Computed values

With vdW-DF-cx, we obtain for a neutral Ge interstitial in GeAs (space group I4mm) (32-atom cell) a density of states within about 0.4 eV of the Fermi energy of 0.295 states/eV per atom.
With GGA-PBEsol, we obtain for the (111) surface of δ-TiH2 (space group Fm-3m) (10.2 Å film) a calculated band gap Eg of 0.00 eV. When bulk TiH2 (Fm-3m) is measured, the band gap is 0 eV (metallic, no gap).